{"formula": "FeGe2SbO8", "sg": "Pm", "xc": "r2SCAN+U", "maximum on-site magnetic moment [μB]": 3.97, "magnetic polarization J [T]": 0.00, "lowest energy among non-FM spin configurations, referenced to FM [meV per magnetic atom]": -17}
{"formula": "CuCl2", "sg": "Pnnm", "xc": "r2SCAN+D4", "maximum on-site magnetic moment [μB]": 0.56, "magnetic polarization J [T]": 0.00, "lowest energy among non-FM spin configurations, referenced to FM [meV per magnetic atom]": -1, "measured": "CuCl2 (C2/m): ordered moment 0.5 μB (for Cu, at 2 K, by neutron diffraction, on a powder)"}
{"formula": "HfMoP", "sg": "P-62m", "xc": "r2SCAN", "calculated Eg [eV]": 0.00}
{"formula": "CuAu7", "sg": "Im-3m", "xc": "r2SCAN", "mass density [g/cm3]": 17.59, "decomposition energy (negative if stable) [meV/atom]": 61, "DOS at the Fermi level [per eV per atom]": 0.31}